First-principles data

hybrid DFT (HSE06) predicts that rhombohedral ScGa2Al2N5 (scandium gallium aluminum nitride) (R3m, #160) (-0.5% biaxial strain in the (0001) plane) has a calculated band gap of 3.83 eV.
r2SCANh predicts that tetragonal Ga3SbAs2 (I-4m2, #119) has a calculated band gap of 0.93 eV.
hybrid DFT (HSE06) gives Mg3Hg2O5 (Immm) a calculated band gap of 0.76 eV.
TPSS gives ScPd2Cu (P4/mmm) a calculated band gap of 0.00 eV.
hybrid DFT (HSE06) gives monoclinic InAlBSb3 (Cm, #8) a calculated band gap of 0.00 eV.
evGW@r2SCAN gives orthorhombic GaAl3P2As2 (Pmm2, #25) a calculated band gap of 2.27 eV.
GLLB-SC predicts that orthorhombic Pb2MgSSe2 (Imm2, #44) (+1.5% uniaxial strain along [100]) has a calculated band gap of 1.43 eV.
vdW-DF-cx gives tetragonal Ti-Mo-Co compound Ti5MoCo4 (P4/mmm, #123) (-0.75% biaxial strain in the (110) plane) a calculated band gap of 0.00 eV.
PBEsol+SOC predicts that trigonal NaFeO6Br (P312, #149) (on the lattice of NaFeO6I) (remark: doubtful: the gap is so narrow that the bands may be crossed or inverted) has a calculated band gap of 0.07 eV.
vdW-DF-C09 gives triclinic ordered Sn0.25Si0.75O2 (P1, #1) a calculated band gap of 4.02 eV.
hybrid DFT (HSE06) gives monoclinic Ca4PCl5 (C2/m, #12) a calculated band gap of 2.90 eV.
hybrid DFT (HSE06) gives triclinic Li2ScTlS2Se2 (P1, #1) (-1.5% uniaxial strain along [010]) a calculated band gap of 2.52 eV.
HSE06+D3(BJ) gives triclinic Si3GeS4Se4 (P1, #1) a calculated band gap of 2.96 eV.
HSE03 gives Ga3In2N4Sb (Cm) a calculated band gap of 0.00 eV.
hybrid DFT (HSE06) gives VFe4AlSi2 (R-3m) (-2.25% biaxial strain in the (10-10) plane, other dimensions held) a calculated band gap of 1.43 eV.
hybrid DFT (HSE06) gives tetragonal Pb3Sn2SeTe4 (I4mm, #107) (+2.4% uniaxial strain along [100]) a calculated band gap of 0.32 eV.
AM05 predicts that CaAgSb (F-43m) (remark: doubtful: the gap is so narrow that the bands may be crossed or inverted) has a calculated band gap of 0.09 eV.
DFT (PBEsol) predicts that rhombohedral Sc2Te3 (scandium telluride) (R-3, #148) (remark: doubtful: the gap is so narrow that the bands may be crossed or inverted) has a calculated band gap of 0.05 eV.
HSE12s predicts that CaMg3Se4 (Cm) (-1.2% uniaxial strain along [010]) has a calculated band gap of 3.59 eV.
PBEsol+DMFT predicts that tetragonal Sr2NbO4 (strontium niobium oxide) (I4/mmm, #139) (+2% uniaxial strain along [110]) has a calculated band gap of 0.00 eV.
r2SCAN0+SOC predicts that Mg7S3SeTe3 (R3m) has a calculated band gap of 2.86 eV.
rVV10 gives monoclinic NO2 (at 2 GPa) a calculated band gap of 2.31 eV.
TPSSh predicts that monoclinic Li2B2STe2Se (C2, #5) has a calculated band gap of 2.17 eV.
hybrid DFT (HSE06) predicts that orthorhombic ordered HgSe0.5Te0.5 (Pmmn, #59) (on the lattice of Sn2SeTe) has a calculated band gap of 0.00 eV.
r2SCAN+D3(BJ) predicts that tetragonal ZnHfN2 (zinc hafnium nitride) (I-42d, #122) (+2.4% biaxial strain in the (001) plane, other dimensions held) has a calculated band gap of 2.61 eV.
DD-RSH-CAM gives rhombohedral CsIO3 (R3m, #160) a calculated band gap of 6.19 eV. In the lab, it shows a band gap of 4.2 eV (powder).
vdW-DF3-opt2 gives tetragonal Rh-Pt compound RhPt5 (P4/mmm, #123) a calculated band gap of 0.00 eV.
PBEsol+DMFT predicts that trigonal Sc5FeTe6 (scandium iron telluride) (P-31m, #162) has a calculated band gap of 0.00 eV.
DFT (r2SCAN) predicts that tetragonal Pb2SnGeAs4 (I-4, #82) has a calculated band gap of 0.19 eV.
hybrid DFT (HSE06) gives cubic Ni3PdZn4As4 (nickel palladium zinc arsenide) (P-43m, #215) a calculated band gap of 0.00 eV.
MS2 gives monoclinic Mg-Au-Al compound MgAuAl4 (C2/m, #12) a calculated band gap of 0.00 eV.
hybrid DFT (HSE06) gives β-cristobalite SiO2 (I-42d, #122) (+1.6% biaxial strain in the (001) plane) a calculated band gap of 7.48 eV. In experiments on unstrained SiO2 (hexagonal, P3121), the band gap is 8.9 eV (direct).